DFT results

## ordered NbSe1.5Te0.5 (space group P-6m2, #187)
HSE06+D3(BJ) results
remark: without LO-TO splitting
highest zone-center phonon frequency: 322 cm-1

## AlHBr (space group Immm, #71)
GAM results
remark: doubtful: it relaxed to a cell whose proportions differ from the given one's by over 8%; without LO-TO splitting
highest zone-center phonon frequency: 4405 cm-1

## ordered Hg0.5Mg0.5S0.75Se0.25 (space group Pmm2, #25), constrained to the Cd2Mg2S3Se lattice
GGA-PBEsol results
remark: without LO-TO splitting
highest zone-center phonon frequency: 359 cm-1

## AuBSe2 (space group I-42d)
SOGGA11 results
remark: without LO-TO splitting
highest zone-center phonon frequency: 573 cm-1

## D022 Ni3Ta (space group I4/mmm, #139), (100) plane strained biaxially by +1.2%
PET-OMat-S (machine-learned potential) results
remark: without LO-TO splitting
highest zone-center phonon frequency: 242 cm-1

## tetragonal InAgS2, under uniaxial strain of +2% in the [100] direction, other dimensions fixed
r²SCAN results
remark: without LO-TO splitting
highest zone-center phonon frequency: 317 cm-1

## In3IrLa (space group I4mm, #107)
SevenNet-0 (machine-learned potential) results
remark: without LO-TO splitting
highest zone-center phonon frequency: 169 cm-1

## RhIrBaO6 (space group P312, #149)
r²SCAN results
remark: without LO-TO splitting
highest zone-center phonon frequency: 695 cm-1

## GeBiTe3 (space group R-3), +4.5% uniaxial strain along [1-100]
PET-OMat-S+D3(BJ) (machine-learned potential) results
remark: without LO-TO splitting
highest zone-center phonon frequency: 278 cm-1

## chalcopyrite InAgTe2, P = 2 GPa
PET-MAD-S 1.6 (machine-learned potential) results
remark: without LO-TO splitting
highest zone-center phonon frequency: 172 cm-1
experiment: InAgTe2 (I-42d) at ambient pressure: highest zone-centre phonon 168 cm⁻¹ (far-infrared reflectivity)

## CuNa2As (space group Cmcm, #63), +1% [001] uniaxial strain
r²SCAN results
remark: without LO-TO splitting
highest zone-center phonon frequency: 295 cm-1

## InSrO6I (space group P312, #149), constrained to the RaInO6I lattice
GAM results
remark: without LO-TO splitting
highest zone-center phonon frequency: 635 cm-1

## AlPdCaSi2 (space group I-4m2, #119), (100) plane strained biaxially by +1.2%
SevenNet-l3i5 (machine-learned potential) results
remark: without LO-TO splitting
highest zone-center phonon frequency: 398 cm-1

## KIrS2 (space group P-3m1)
PET-MAD-S 1.6 (machine-learned potential) results
remark: without LO-TO splitting
highest zone-center phonon frequency: 319 cm-1

## Cu3AuPd2 (space group P4/mmm, #123)
GGA-PBEsol results
remark: without LO-TO splitting
highest zone-center phonon frequency: 221 cm-1

## ordered Si0.3Ge0.7 (space group R3m, #160), (0001) plane strained biaxially by -1%
Tersoff (force field) results
remark: without LO-TO splitting
highest zone-center phonon frequency: 509 cm-1